Q: What does r²SCAN give for orthorhombic lutetium chromite (at 3 GPa) (remark: not the ground state)?
A: The total magnetic moment per atom is 0.60 Bohr magnetons per atom.

Q: What does r²SCAN give for half-Heusler NiSbTi (at the lattice parameters of NiMnSb)?
A: The total magnetic moment per atom is 0.00 Bohr magnetons per atom.

Task: estimate the rev-vdW-DF2 result for orthorhombic AsClFeMn (space group Pmm2).
Answer: total magnetic moment per atom 0.96 Bohr magnetons per atom

Task: estimate the LDA result for orthorhombic NbO₄V (space group Pmma) (+1.5% axial strain in the [010] direction).
Answer: total magnetic moment per atom 0.27 Bohr magnetons per atom

Task: estimate the GGA-PBEsol result for FePtPdNi (space group Pmmm).
Answer: total magnetic moment per atom 1.15 Bohr magnetons per atom

Task: estimate the WC result for tetragonal CCr₂N₂Zr (space group I4mm) ((001)-plane biaxial strain: -3.6%, cell clamped out of plane).
Answer: total magnetic moment per atom 0.69 Bohr magnetons per atom

Task: estimate the GGA-PBEsol result for tetragonal B₂FeNi (space group I4̄m2) (under biaxial strain of -1.5% in the (110) plane).
Answer: total magnetic moment per atom 0.21 Bohr magnetons per atom

Task: estimate the GGA-PBE result for VPtTe4 (space group P2/m).
Answer: total magnetic moment per atom 0.27 Bohr magnetons per atom

Task: estimate the GGA-PBE result for rhombohedral NiPd (space group R3̄m) (under biaxial strain of +1.5% in the (0001) plane).
Answer: total magnetic moment per atom 0.53 Bohr magnetons per atom

Experimentally, LaFeO3 (orthorhombic perovskite, Pnma) at ambient pressure has a saturation moment per atom of 0.0088 μB (single crystal, in a saturating field, weak ferromagnetic moment of canted antiferromagnet).
Q: What does GGA-PBE give for cubic lanthanum iron oxide (at 6 GPa) (remark: doubtful)?
A: The total magnetic moment per atom is 0.53 Bohr magnetons per atom.

In experiments on CoGeMn (P63/mmc), the net moment is 0.927 μB/atom.
Q: What does SCAN give for hexagonal CoGeMn (space group P6₃/mmc)?
A: The total magnetic moment per atom is 1.35 Bohr magnetons per atom.

Task: estimate the HSEsol result for cubic perovskite potassium trifluoronickelate (space group Pm3̄m) (+2.4% axial strain in the [110] direction).
Answer: total magnetic moment per atom 0.00 Bohr magnetons per atom

Q: What does GGA-PBEsol give for tetragonal CFeMn₂Sn (space group P4/mmm)?
A: The total magnetic moment per atom is 0.57 Bohr magnetons per atom.

Task: estimate the r²SCAN result for tetragonal O₆RuSr₂Ti (space group P4/mmm) ((100)-plane biaxial strain: +2.4%, cell clamped out of plane).
Answer: total magnetic moment per atom 0.20 Bohr magnetons per atom

Q: What does r²SCAN give for orthorhombic Co₅IrMoTa (space group Amm2) (remark: doubtful)?
A: The total magnetic moment per atom is 0.39 Bohr magnetons per atom.

Q: What does r2SCAN+rVV10 give for tetragonal manganese(IV) oxide (MnO₂) (space group P4₂nm) (at 12 GPa)?
A: The total magnetic moment per atom is 0.00 Bohr magnetons per atom.